Computed values

MoLa2N2O2 [#187], under an applied pressure of 5 GPa by revPBE (remark: doubtful) => net spin moment 0.16 Bohr magnetons per atom
O3-CrKS2, ferromagnetic (10-10) sheets with alternating magnetization by DFT (PBE) => net spin moment 0.00 Bohr magnetons per atom
HgMnPb2O4 [#123], under an applied pressure of 2.5 GPa by hybrid DFT (HSE06) => net spin moment 0.00 Bohr magnetons per atom
MnSb2F12, freestanding sheet by DFT (PBEsol) => net spin moment 0.33 Bohr magnetons per atom
PdCoPt3Ni3 [Pmm2] by PW91 => net spin moment 0.68 Bohr magnetons per atom
Fe2PtNi [Pmmm], +3% biaxial strain in the (001) plane, other dimensions held by DFT (LDA) => net spin moment 1.60 Bohr magnetons per atom
MnY2BaO5 [#71] by LDA+U => net spin moment 0.54 Bohr magnetons per atom
CoCdO2 [#123] by DFT (PBE) (remark: not the ground state) => net spin moment 0.75 Bohr magnetons per atom
NiFe2 [#12] by DFT (PBE) => net spin moment 1.89 Bohr magnetons per atom
VBiTe4 [#187] by DFT (PBEsol) => net spin moment 0.12 Bohr magnetons per atom
MnPtNi6 [P4/mmm] by DFT (PBEsol) => net spin moment 0.81 Bohr magnetons per atom
CdAg2Eu2 [#127] by PBE+U => net spin moment 2.90 Bohr magnetons per atom
Ni9Fe2Mn [#123], biaxial ε∥ = +1%, (001) plane by DFT (PBEsol) => net spin moment 1.19 Bohr magnetons per atom
Mn3Ba2As2O2 [#119], uniaxially strained by -3% along [110], zero transverse strain by hybrid DFT (HSE06) => net spin moment 0.54 Bohr magnetons per atom
Mn2CrCu3O6 [#12] by DFT (r2SCAN) => net spin moment 0.92 Bohr magnetons per atom
PtCo [#166], under an applied pressure of 4 GPa by WC => net spin moment 1.05 Bohr magnetons per atom [lab value: PtCo (P4/mmm) at ambient pressure: saturation moment per atom = 1.2 μB (magnetization)]